Within RPBE, the (1 0 1) surface plane of Mn7C3 (#62) (remark: relaxed again to a volume 10% smaller than its try's) is found to have an adsorption energy of H by RPBE of -0.68 eV, an adsorption energy of N by RPBE of -1.28 eV and an adsorption energy of H less that of N by RPBE of 0.594 eV.
Within DFT (r2SCAN), the (11-20) surface plane of ErCu4Be (#187) is found to have a work function of 4.0 eV.
Within DFT (r2SCAN), BaPd2GeAs (#139) is found to have a formation energy of -0.8 eV/atom.
Within DFT (r2SCAN), MnCo3 (#225) is found to have a calculated band gap of 0.0 eV.
Within DFT (r2SCAN), L12 Fe3Ni (#221) is found to have a density of 8.06 g/cm³, an energy above competing phases of 85 meV/atom, a cohesive energy of 4.64 eV/atom and a states at Fermi level of 0.97 per eV per atom.
The (0001) surface plane of Zr4SiC2 (#194) was studied in DFT (r2SCAN), where its surface energy equals 1.6 J/m2.
LaTaON2 (#69) was studied in r2SCAN+rVV10, where its volume equals 13 Å³/atom.
Sc31VAg32 (#229) was studied in DFT (r2SCAN), where its volume equals 20 Å³/atom.
Mn3Ga2O8 (#12) was studied in DFT (r2SCAN), where its largest atomic moment equals 3.21 μB, its magnetisation equals 0.00 T and its lead of parallel spins over the best other order equals -39 meV per magnetic atom.
Pt was studied in DFT (r2SCAN), where its mean energy of a set of vacancies equals 0.56 eV.
Li2AgSn2 (#141) was studied in DFT (r2SCAN), where its density equals 5.67 g/cm³, its energy above competing phases equals -27 meV/atom, its cohesive energy equals 2.83 eV/atom and its states at Fermi level equals 0.22 per eV per atom.
Within DFT (r2SCAN), the (0001) surface plane of MoNi15Si24 (#156) (no spin) is found to have a surface energy of 1.7 J/m2.
(NO2)8TaSb7F48 (#71) was studied in optB86b-vdW, where its magnetic moment equals 0.0 μB/atom.
Pd5Ge (#12) was studied in DFT (r2SCAN), where its magnetic moment equals 0.0 μB/atom.
InSbSe3 (#62) was studied in r2SCAN+rVV10, where its shear modulus equals 14 GPa and its Young's modulus equals 37 GPa.
Within DFT (r2SCAN), BaCa2In6O12 (#174) is found to have a shear modulus of 67 GPa and a Young's modulus of 174 GPa.
The (1 1 0) surface plane of Al2GeTe (#122) was studied in DFT (r2SCAN), where its ionization potential equals 5.0 eV.
LaCuOTe (#129) was studied in HSEsol, where its calculated least direct gap equals 2.14 eV, its density equals 7.24 g/cm³ and its energy above competing phases equals -25 meV/atom. Experimentally, it has a band gap of 2.4 eV (powder, optical measurement).
Within DFT (r2SCAN), chalcopyrite AgAlSe2 is found to have a binding energy of a hydrogen-like donor of 33.4 meV, an orbital radius of a hydrogen-like donor of 25.6 Å and a static permittivity that screens a point charge of 8.4.
Within DFT (r2SCAN), LaYAu3 (#129) is found to have a bulk modulus of 84 GPa.
Ti7Sn16SiO32 (#23) was studied in r2SCANh (remark: with spin-orbit coupling), where its energy above competing phases equals 64 meV/atom.
The (2 0 -1) surface plane of Co3Sn4 (#12) was studied in DFT (r2SCAN) (remark: on the first side of (20−1), nearest to Co), where its barrier to splitting adsorbed H2O in r2SCAN equals 0.85 eV, its barrier to splitting gaseous H2O in r2SCAN equals 0.34 eV, its energy of H2O's fragments side by side in r2SCAN equals -0.66 eV and its transition-state energy for splitting H2O in r2SCAN equals 0.336 eV.
The (0 1 0) surface plane of Mg4ThTi5O16 (#8) was studied in DFT (r2SCAN), where its surface energy equals 0.9 J/m2.
Y4TeSe3 (#194) was studied in DFT (r2SCAN), where its density equals 5.93 g/cm³, its energy above competing phases equals 6 meV/atom, its cohesive energy equals 5.20 eV/atom and its states at Fermi level equals 0.38 per eV per atom.